DFT results

* Sc4GeO8 (C2/m): PBEsol cell volume per atom 12 A^3/atom
* MgCd2Zn2O5 (Imm2): HISS theoretical band gap E_g 2.6 eV
* Y6MoO12 (R-3), +4.5% shear strain between [11-20] and [1-100]: PBEsol strain energy 4.949 meV per atom, τ_shear 2.670 GPa
* AuAg₂Sn intermetallic (P4/mmm, tetragonal): r2SCAN basal-plane ρ_e-ph at 300 K 9.277 micro-ohm cm, ρ_c (phonon-limited, 300 K) 10.37 micro-ohm cm, electron-phonon mass enhancement parameter λ 0.509, electron mean free path (EMFP) at 300 K 10.23 nm
* brownmillerite Sr2In2O5 (Ima2), +1.2% biaxial strain in the (100) plane: r2SCAN lattice parameter a 15.67 angstrom, cell length b 6.140 angstrom, lattice parameter c 5.907 angstrom, theoretical density 5.668 g/cm3, avg. NN distance r_NN 2.173 angstrom, shortest In–X distance (X in the first shell) 2.028 angstrom [lab value: Sr2In2O5 (Ima2): a = 15.84, b = 6.049, c = 5.81 Å (diffraction, on the paper's own axes)]
* SrBi2O6 (P-31m), +3% biaxial strain in the (10-10) plane: PBEsol cell volume per atom 17 A^3/atom [lab value: unstrained SrBi2O6 (P-31m): volume = 15.77 Å³/atom (diffraction)]
* Sc2InN3 (Pmmm): PBEsol lowest zone-center optical phonon frequency (negative if imaginary) 108.5 cm-1, Tr(κ_L)/3 at 300 K 12.88 W m-1 K-1, average κ_L at 300 K (isotopically pure) 12.89 W m-1 K-1
* FePtNi intermetallic (I4mm, tetragonal), under biaxial strain of +1.6% in the (110) plane: r2SCAN lattice parameter a 2.684 angstrom, lattice parameter c 10.78 angstrom, theoretical density 13.25 g/cm3, avg. NN distance r_NN 2.536 angstrom, shortest Fe–X distance (X in the first shell) 2.483 angstrom, d_max from Fe to its first coordination shell 2.692 angstrom
* scandium aluminum silicide (ScAl₂Si) (I4/mmm, tetragonal): SevenNet-l3i5 (machine-learned potential) lowest zone-center optical phonon frequency (negative if imaginary) -94.09 cm-1
* InB₃AsSb₃ (P3m1, trigonal): r2SCAN theoretical density 5.812 g/cm3, avg. NN distance r_NN 2.274 angstrom, lattice parameter a 3.501 angstrom, lattice parameter c 15.81 angstrom, mean B-site bond distance (CN = 4) 2.192 angstrom
* AuSn₂ intermetallic (Pnnm, orthorhombic): TPSS near-Fermi-level density of states (DOS, window half-width ≈ 0.2 eV) 0.374 states/eV per atom
* Ta₂W₂Mo intermetallic (I4mm, tetragonal), [100] axis strained uniaxially by +1%: HSE06 theoretical band gap E_g 0.0 eV
* CoSn intermetallic (P2₁/m, monoclinic): r2SCAN+rVV10 enthalpy of formation 0.2 eV/atom [lab value: CoSn (P6/mmm): formation enthalpy = -7 kcal/mol (298 K)]
* Zr5MoN6 (P-3m1): HSE06 near-Fermi-level density of states (DOS, window half-width ≈ 0.4 eV) 0.365 states/eV per atom
* gold aluminum sulfide (AuAlS₂) (P4₂/m, tetragonal): LDA (remark: without LO-TO splitting) highest Γ-point phonon frequency 508 cm-1
* TaZr2MoP4 (Pmm2): OFR2 theoretical band gap E_g 0.0 eV
* ZrNiCuAl intermetallic (P6̄m2, hexagonal): PBEsol (remark: without LO-TO splitting) highest Γ-point phonon frequency 342 cm-1
* Co3MgC (Pm-3m), on the lattice of Co3ZnC: LDA (VWN) near-Fermi-level density of states (DOS, window half-width ≈ 0.2 eV) 0.850 states/eV per atom, spin polarisation in the vicinity of the Fermi level -27.89 %, largest local spin magnetic moment μ_spin 0.302 μB
* Sr₂AsI (R3̄m, rhombohedral), [11̄00] axis strained uniaxially by +3%: GW (G0W0 from r2SCAN) theoretical smallest direct gap 2.772 eV
* galena (lead sulphide) (Fm3̄m, cubic), [110] axis strained uniaxially by +3%: r2SCAN+rVV10 cell volume per atom 26 A^3/atom [lab value: unstrained PbS (Fm-3m): volume = 25.98 Å³/atom (200 K, diffraction)]
* cesium rubidium indium iodide (Cs₂RbInI₄) (P2/m, monoclinic): WC+SOC theoretical band gap E_g 2.7 eV
* scandium gallium aluminum nitride (Sc₃GaAl₂N₆) (P3m1, trigonal): r2SCAN+SOC theoretical smallest direct gap 3.472 eV
* francium copper silver oxide (Fr₂CuAgO₄) (Amm2, orthorhombic): PBEsol+U cell volume per atom 24 A^3/atom
* Tl4Bi (P-3m1): HSE06 near-Fermi-level density of states (DOS, window half-width ≈ 0.2 eV) 0.400 states/eV per atom